Simulation summary

| compound | symmetry | case | method | remark | result | lab value |
|---|---|---|---|---|---|---|
| ordered Sr$_{0.5}$Ca$_{0.5}$O | P4/mmm | - | PBEsol | - | elastic constant C33 203.1 GPa; elastic constant C44 63.42 GPa; Poisson's ratio (Hill average) 0.231; longitudinal speed of sound in a polycrystal 6.663 km/s; transverse speed of sound in a polycrystal 3.941 km/s; elastic Debye temperature 523.6 K | - |
| ordered In$_{0.75}$Al$_{0.25}$Sb | Pm | [100] axis strained uniaxially by +2% | PBE | - | energy relative to the unstrained cell 2.408 meV/atom; uniaxial stress, positive in tension 1.126 GPa | - |
| InScYN$_3$ | C2/m | - | r²SCAN | - | volume 13 Å³ per atom | - |
| aluminium antimonide | Cmcm | - | PBEsol | - | density of states within about 0.2 eV of the Fermi level 0.336 states/eV per atom | - |
| ZrHfN | Cmmm | [010] axis strained uniaxially by -2% | r²SCAN | - | longest distance from N to its first shell of neighbours 2.259 Å; mean transverse strain 0.459 % | - |
| Co2Br3I | P-6m2 | - | LDA | - | density of states within about 0.2 eV of the Fermi level 1.663 states/eV per atom; spin polarisation near the Fermi level -71.43 %; largest spin moment on one atom 1.099 μB | - |
| Zn$_5$CdSTe$_5$ | P3m1 | - | SevenNet-l3i5 (machine-learned potential) | - | energy of formation -0.5 eV per atom | - |
| ordered CsCl$_{0.25}$Br$_{0.75}$ | Cmmm | biaxially strained by -1% in the (001) plane | PBE | - | lattice constant a 8.600 Å; lattice constant b 17.19 Å; lattice constant c 4.357 Å; density 4.159 g/cm³; mean distance to the nearest neighbour 3.712 Å; shortest distance from Cl to its first shell of neighbours 3.693 Å | - |
| Al$_2$InN$_3$ | P3m1 | - | HSE06@PBE | - | calculated band gap 2.2 eV | - |
| ordered RuGe$_{0.5}$Si$_{0.5}$ | P2$_1$ | - | HSE06 | doubtful: the step to a band edge, which was taken from another method's bands, may not hold here | calculated band gap 0.6 eV | RuGe0.5Si0.5 (alloy, P213): band gap 0.2 eV (electrical transport) |
| molybdenum monocarbide | P6$_3$/mmc | - | PBEsol | - | density 8.976 g/cm³; mean distance to the nearest neighbour 2.160 Å; lattice constant a 2.927 Å; lattice constant c 5.384 Å; mean distance from the C site to its 6 nearest neighbours 2.160 Å | MoC (hexagonal): density 9.06 g/cm³ |
| Ti$_2$SnPb$_3$O$_9$ | Cm | - | LDA | doubtful: it includes the strain energy of another functional's geometry | energy of formation -2.3 eV per atom | - |
| Ni$_2$CoMn | Pmm2 | biaxially strained by -1.5% in the (001) plane | MEAM (force field) | - | volume 11 Å³ per atom | - |
| RuBiO$_3$ | R3c | [0001] axis strained uniaxially by +2.4% | r²SCAN | - | density of states within about 0.2 eV of the Fermi level 0.649 states/eV per atom; energy relative to the unstrained cell 0.990 meV/atom; uniaxial stress, positive in tension 1.319 GPa | - |
| NiMg$_3$As$_2$O$_9$ | C2/m | - | r²SCAN | - | net moment 0.0 μB per atom | - |
| LiSb$_2$NbO$_6$ | P4mm | - | SevenNet-0+D3(BJ) (machine-learned potential) | without LO-TO splitting | top optical phonon 728 cm⁻¹ | - |
| Ga$_3$Tl$_5$ | C2/m | - | PBEsol | - | density of states at the Fermi level 0.506 states/eV per atom | - |
| ZnCd$_2$S$_2$Se | P3m1 | - | HSE06 | - | calculated smallest direct gap 1.605 eV | - |
| PbCdCe$_3$Ca$_3$ | R-3m | - | PBEsol | - | energy of formation -0.1 eV per atom | - |
| Pb$_2$W | P6$_2$22 | - | PBEsol | - | volume 22 Å³ per atom | - |
| scandium(III) nitride | P6$_3$/mmc | biaxially strained by -1.5% in the (0001) plane | optB88-vdW | - | calculated band gap 0.5 eV | unstrained ScN (Fm-3m): band gap 0.9 eV |
| HfPtS4 | P2/m | -3.6% biaxial strain in the (100) plane, other dimensions held | SevenNet-0+D3(BJ) (machine-learned potential) | without LO-TO splitting | top optical phonon 369 cm⁻¹ | - |
| A7 elemental antimony | - | biaxially strained by -0.5% in the (0001) plane | r2SCAN+D4 | doubtful: the k-mesh, or the interpolation on it, may be too coarse | density of states within about 0.2 eV of the Fermi level 0.076 states/eV per atom | - |
| Ge$_3$C | P-4m2 | - | LDA | - | bulk modulus 115 GPa | - |
| WZ indium monophosphide | - | - | PBEsol | doubtful | static permittivity 14 | InP (cubic, F-43m): static permittivity 12.6 |
| CoNi6Cu | P4/mmm | -1.6% uniaxial strain along [001] | PBEsol | doubtful | mean transverse strain 0.601 % | - |
| ordered SnS$_{0.5}$Se$_{1.5}$ | P-3m1 | biaxially strained by -1% in the (0001) plane | HSE06@PBE | doubtful: the k-points may have missed a band edge, or a crossing of bands | calculated band gap 1.2 eV | - |
| cubic disilver oxide | Pn-3m | - | MACE-MPA-0 (machine-learned potential) | without LO-TO splitting | top optical phonon 479 cm⁻¹ | highest zone-centre phonon 540 cm⁻¹ (powder, 300 K, far-infrared absorption) |
| MgZn3O4 | Pmm2 | +1.6% uniaxial strain along [100] | PET-OMat-S+D3(BJ) (machine-learned potential) | - | volume 12 Å³ per atom | - |
| Mo$_2$W$_2$BP | P2$_1$ | [100] axis strained uniaxially by +0.5% | optB88-vdW | - | density of states within about 0.4 eV of the Fermi level 0.556 states/eV per atom | - |
| calcite-type strontium carbonate | R-3c | [1-100] axis strained uniaxially by +1.5% | PBEsol | - | volume 14 Å³ per atom | unstrained SrCO3 (Pnma): volume 12.95 Å³/atom (diffraction) |
| SnGe$_3$Si$_8$ | P3m1 | uniaxial [0001] strain of +2%, laterally clamped | PBE | - | calculated band gap 0.0 eV | - |